Simulation summary

orthorhombic LuRu3C (Cmmm, No. 65), biaxially strained by +2.4% in the ordered crystal's own (110) plane by PBEsol => unit cell dimension a 5.678 Å, b-axis length 5.912 Å, c 4.181 Å
WMoTe4, two-dimensional (2D) nanosheet by HSE06@PBE => VBM depth below vacuum 4.87 eV
monoclinic TaAs2(100) surface (C2/m, No. 12), 16.2 Å thick by PBE (remark: doubtful: it includes the strain energy of another functional's geometry) => specific surface energy 1.49 J/m^2
bcc Fe (Im-3m), (110) surface, 11.8 Å film by PBE => magnetization M 2.29 Bohr magnetons per atom
orthorhombic Al2PAs(100) surface (Pmn2_1, No. 31), 5.9 Å thick by PBEsol => specific surface energy 0.95 J/m^2
triclinic SiO2 (P1, No. 1), neutral H at an interstitial site (H(i)), calculated in a cell of 24 atoms by PBEsol => total spin magnetic moment of the cell 1 Bohr magnetons
In3GaAlP4As (Cm) by LDA => cell volume per atom 23.2 Å³ per atom
tetragonal CaMn2Ge2 (I4/mmm, No. 139) by MACE-MPA-0 (machine-learned potential) => cell volume per atom 17.5 Å³ per atom; vs observed: volume 18.92 Å³/atom (diffraction)
hexagonal TaNb5N6 (P-62m, No. 189) by MACE-MPA-0 (machine-learned potential) => ΔEf -1.09 eV/atom
cubic Ag (Fm-3m, No. 225), neutral N at an interstitial site (N(i)), 27-atom host supercell, chemical potentials taken from the elemental phases by PBE => defect formation enthalpy ΔHf 3.44 eV
yuanjiangite (AuSn), (10-10) surface, 11.3 Å thick by LDA => average DOS within approximately ±0.2 eV of the Fermi level 0.509 states/eV per atom
AlAs, (110) film, about 8 Å thick by PBEsol => theoretical E_gap 1.05 eV
In4Ga6ScAlN12 (Cm) by GFN1-xTB (tight binding) => bulk modulus B 91 GPa
AuBe5-type LuCu5, neutral Cu-on-Lu antisite (Cu(Lu)), 24-atom supercell, Lu-rich conditions by PW91 (remark: doubtful: it includes the strain energy of another functional's geometry) => defect formation enthalpy ΔHf 2.37 eV
HfZr2N3 (I4/mmm), neutral N vacancy (next to 4 Hf and 2 Zr), 30-atom cell, from the pure elements by PBEsol => defect formation enthalpy ΔHf 3.59 eV
monoclinic Be12Ti (C2/m, No. 12), neutral Be vacancy defect (v(Be)) (10-fold site), 26-atom supercell, Be-rich conditions by PBE => defect formation enthalpy ΔHf 1.70 eV